{"formula": "LiZrNO", "sg": "Pmmn", "xc": "PBEsol", "calculated smallest direct gap [eV]": 1.719}
{"formula": "CsInBr₂", "sg": "C2/c", "xc": "HISS", "calculated smallest direct gap [eV]": 3.155}
{"formula": "BaSrMgWO₆", "sg": "F4̄3m", "case": "external pressure of 7.5 GPa", "xc": "r2SCAN", "calculated smallest direct gap [eV]": 3.397}
{"formula": "TiSiC₂", "sg": "P3m1", "xc": "HSE06", "calculated smallest direct gap [eV]": 1.728}
{"formula": "ordered Hf₀.₅Ti₀.₅S₂", "sg": "P3̄m1", "xc": "r2SCAN+rVV10", "calculated smallest direct gap [eV]": 0.729}
{"formula": "3R-MoS₂", "sg": "R3m", "xc": "TASK", "calculated smallest direct gap [eV]": 2.019}
{"formula": "Cs2YbCl4", "sg": "I4/mmm", "xc": "r2SCAN50", "calculated smallest direct gap [eV]": 6.921}
{"formula": "SrAl₄S₇", "sg": "C2/c", "case": "+2% uniaxial deformation along [010], cell otherwise fixed", "xc": "DD-RSH-CAM", "calculated smallest direct gap [eV]": 4.684}
{"formula": "Sr2CdI6", "sg": "P-31m", "case": "at 1.5 GPa", "xc": "HSE06+D3", "calculated smallest direct gap [eV]": 3.225}
{"formula": "Ba₂CN₂Br₂", "sg": "C2/m", "case": "-1% (001) biaxial strain", "xc": "HSE06", "calculated smallest direct gap [eV]": 5.231}
{"formula": "tetragonal Cu₃AsS₄", "case": "+1% strain applied along the [100] axis", "xc": "HSE06", "remark": "doubtful", "calculated smallest direct gap [eV]": 1.234, "experimental value": "unstrained Cu3AsS4 (I-42m): band gap = 1.2 eV"}
{"formula": "ordered In₀.₅Ga₀.₅S₀.₅Te₀.₅", "sg": "Pm", "case": "+2% (001) biaxial strain", "xc": "HSE06", "calculated smallest direct gap [eV]": 1.824}
{"formula": "AlBN₂", "sg": "P4̄m2", "case": "shear strain of +1.5% between the [100] and [001] directions", "xc": "r2SCAN", "calculated smallest direct gap [eV]": 3.621}
{"formula": "IO₂F", "sg": "Cc", "case": "+3% (010) biaxial strain, out-of-plane dimension fixed", "xc": "HSE06+D3(BJ)", "remark": "doubtful: it relaxed to a cell whose proportions differ from the given one's by over 8%", "calculated smallest direct gap [eV]": 4.386, "energy relative to the unstrained cell [meV/atom]": 4.005, "mean in-plane stress, positive in tension [GPa]": 1.226}
{"formula": "CTe2", "sg": "Pa-3", "xc": "HSE06+D3(BJ)", "calculated smallest direct gap [eV]": 1.721}
{"formula": "scheelite-type BaWO₄", "xc": "DD-r2SCANH+SOC", "calculated smallest direct gap [eV]": 7.924}
{"formula": "ordered Sn₀.₇₅Ge₀.₂₅S₀.₅Se₁.₅", "sg": "P3m1", "case": "+2.4% uniaxial deformation along [11̄00], cell otherwise fixed", "xc": "r2SCAN+D3(BJ)-ATM", "calculated smallest direct gap [eV]": 0.674}
{"formula": "α-BeO", "case": "shear strain of +3.6% between the [0001] and [11̄00] directions", "xc": "GLLB-SC", "calculated smallest direct gap [eV]": 11.18, "experimental value": "unstrained BeO (wurtzite, P63mc): band gap = 10.6 eV"}
{"formula": "In₂BP₃", "sg": "I4̄m2", "case": "-1.5% (001) biaxial strain", "xc": "mTASK", "calculated smallest direct gap [eV]": 1.057}
{"formula": "GaAl₂BP₄", "sg": "P3m1", "xc": "r2SCAN50", "calculated smallest direct gap [eV]": 3.809}
{"formula": "KAlMo₂O₈", "sg": "P3̄m1", "xc": "LC-ωPBE", "calculated smallest direct gap [eV]": 11.32}
{"formula": "La₂HfZrO₇", "sg": "Cm", "case": "external pressure of 15 GPa", "xc": "HSE06", "calculated smallest direct gap [eV]": 4.778}
{"formula": "CaMg₂Se₃", "sg": "Immm", "case": "with the lattice vectors of CaMg₂S₃", "xc": "N12-SX", "calculated smallest direct gap [eV]": 3.740}
{"formula": "SnPS₃", "sg": "R3̄", "case": "-2% strain applied along the [112̄0] axis", "xc": "GW (G₀W₀@PBE)", "calculated smallest direct gap [eV]": 2.527}
{"formula": "chalcopyrite CdSnP2", "sg": "I-42d", "case": "+4.5% shear strain between [001] and [100]", "xc": "DD-RSH-CAM", "calculated smallest direct gap [eV]": 0.973, "experimental value": "unstrained CdSnP2 (I-42d): band gap = 1.14 eV"}
{"formula": "LiNbO3-type ZnTiO₃", "xc": "HSE06", "calculated smallest direct gap [eV]": 4.650, "experimental value": "ZnTiO3 (R-3): band gap = 3.1 eV"}
{"formula": "ordered Cd₀.₅Mg₀.₅S₀.₅Se₀.₅", "sg": "R3m", "case": "-1.5% (0001) biaxial strain", "xc": "DD-r2SCANH", "calculated smallest direct gap [eV]": 2.701}
{"formula": "Ga₄Al₃PAs₆", "sg": "R3m", "xc": "DD-RSH-CAM", "calculated smallest direct gap [eV]": 1.914}
{"formula": "ordered Ge₀.₅Si₀.₅O₂", "sg": "I4₁md", "case": "+2% uniaxial deformation along [110], cell otherwise fixed", "xc": "GW (G₀W₀@r2SCAN)", "calculated smallest direct gap [eV]": 5.825}
{"formula": "Ba₃Sb₂O₈", "sg": "R3̄m", "case": "+1.2% (0001) biaxial strain", "xc": "HSE06", "calculated smallest direct gap [eV]": 4.675, "energy relative to the unstrained cell [meV/atom]": 1.534, "mean in-plane stress, positive in tension [GPa]": 1.143}
{"formula": "Cu2CdGeTe4", "sg": "I-42m", "case": "on the lattice of Cu2ZnGeTe4", "xc": "HSE06", "calculated smallest direct gap [eV]": 0.871}
{"formula": "FrK₄Br₅", "sg": "Immm", "case": "+1.2% strain applied along the [010] axis", "xc": "HSEsol", "calculated smallest direct gap [eV]": 5.147}